DFT results

compound; symmetry; system; functional; zero-frequency IPA refractive index n(0); IPA birefringence Δn(0) in the static limit; observed
Ni2GeO4; Fd-3m; gap: own, wavelength: 413, thickness: 200; r2SCAN+U with independent particles and r2SCAN+U's gap, at long wavelengths; 2.07; 0.007; -
Lu2MoO6; C2/c; gap: HSE06, wavelength: 589, thickness: 500; r2SCAN with independent particles and HSE06's gap, at long wavelengths; 2.17; 0.111; -
CuAu-ordered GaSb0.5As0.5; -; gap: HSE06, wavelength: 589, thickness: 500; r2SCAN with independent particles and HSE06's gap, at long wavelengths; 3.537; 0.033; -
Y4Zr3O12; P-1; gap: HSE06, wavelength: 589, thickness: 500; r2SCAN with independent particles and HSE06's gap, at long wavelengths; 1.98; 0.044; -
Cu2CdSiTe2S2; C2; gap: HSE06, wavelength: 589, thickness: 500; r2SCAN with independent particles and HSE06's gap, at long wavelengths; 2.80; 0.110; -
α-zinc pyrovanadate; -; gap: HSE06, wavelength: 589, thickness: 500; r2SCAN+rVV10 with independent particles and HSE06's gap, at long wavelengths; 2.07; 0.131; -
ordered GeSe0.25S0.75; P-1; gap: HSE06, wavelength: 589, thickness: 500; r2SCAN+rVV10 with independent particles and HSE06's gap, at long wavelengths; 3.306; 0.055; -
Cu3ScSe3; R-3; gap: HSE06, wavelength: 589, thickness: 500; r2SCAN with independent particles and HSE06's gap, at long wavelengths; 3.156; 0.219; -
kesterite CZGeS; -; gap: own, wavelength: 589, thickness: 500; r2SCAN with independent particles and r2SCANh's gap, at long wavelengths; 2.689; 0.015; refractive index = 2.65 (at 886 nm, variable-angle spectroscopic ellipsometry)
Ag2ZnSiS4; Pc; gap: HSE06, wavelength: 589, thickness: 500; r2SCAN+rVV10 with independent particles and HSE06's gap, at long wavelengths; 2.38; 0.051; -
Cd2SiO4; Pnma; gap: HSE06, wavelength: 420, thickness: 500; r2SCAN with independent particles and HSE06's gap, at long wavelengths; 1.706; 0.030; Cd2SiO4 (Fddd): size of the birefringence = 0.014 (at 589 nm)
Ba3SeO6; R-3; gap: HSE06, wavelength: 198, thickness: 500; r2SCAN with independent particles and HSE06's gap, at long wavelengths; 1.93; 0.012; -
Mg2Hg2TeSe3; C2; gap: HSE06, wavelength: 1064, thickness: 500; r2SCAN with independent particles and HSE06's gap, at long wavelengths; 2.568; 0.011; -
KAg2AsO4; I-42m; gap: HSE06, wavelength: 589, thickness: 500; r2SCAN with independent particles and HSE06's gap, at long wavelengths; 1.875; 0.032; -
4H-zinc monosulfide; -; gap: G0W0, wavelength: 589, thickness: 500; r2SCAN with independent particles and G0W0's gap, at long wavelengths; 2.25; 0.008; "ZnS (phase not stated): refractive index = 2.36 (at 600 nm); ZnS (wurtzite, P63mc): size of the birefringence = 0.004 (single crystal, at 1400 nm)"
Ba2Nb2O7; P-1; gap: G0W0, wavelength: 800, thickness: 500; r2SCAN with independent particles and G0W0's gap, at long wavelengths; 1.82; 0.038; -
barium yttrium oxide (BaY2O4); Pnma; gap: HSE06, wavelength: 589, thickness: 500; r2SCAN with independent particles and HSE06's gap, at long wavelengths; 1.944; 0.024; -
AsIO5; Cc; gap: HSE06, wavelength: 589, thickness: 500; r2SCAN with independent particles and HSE06's gap, at long wavelengths; 1.96; 0.143; -
sodium indium double tungstate (NaInW2O8); P2/c; gap: HSE06, wavelength: 589, thickness: 500; r2SCAN with independent particles and HSE06's gap, at long wavelengths; 2.05; 0.060; -
CuFeO3; R-3; gap: HSE06, wavelength: 193, thickness: 500; r2SCAN+U with independent particles and HSE06's gap, at long wavelengths; 3.15; 0.095; -
terbium disulfide (TbS2); P21/c; gap: HSE06, wavelength: 633, thickness: 500; r2SCAN+rVV10 with independent particles and HSE06's gap, at long wavelengths; 2.91; 0.484; -
beta-magnesium molybdate; -; gap: G0W0, wavelength: 589, thickness: 500; r2SCAN with independent particles and G0W0's gap, at long wavelengths; 1.83; 0.026; refractive index = 1.84 (powder, at 589 nm, greatest principal value, grain immersion in white light)
hashemite (barium chromate(VI)); -; gap: HSE06, wavelength: 589, thickness: 500; r2SCAN with independent particles and HSE06's gap, at long wavelengths; 2.023; 0.041; refractive index = 1.96 (hashemite, at 589 nm, orthorhombic)
K2NiF4-type dibarium stannate; -; gap: HSE06, wavelength: 589, thickness: 500; r2SCAN with independent particles and HSE06's gap, at long wavelengths; 1.943; 0.039; -